C10H14B2CdCl4N2O4 (P-1): calculated and measured properties

### Volume
| source | value | notes |
|---|---|---|
| r²SCAN+rVV10 | 10.88 Å³/atom | calculated |
| experiment | 11.19 Å³/atom | 173 K, diffraction |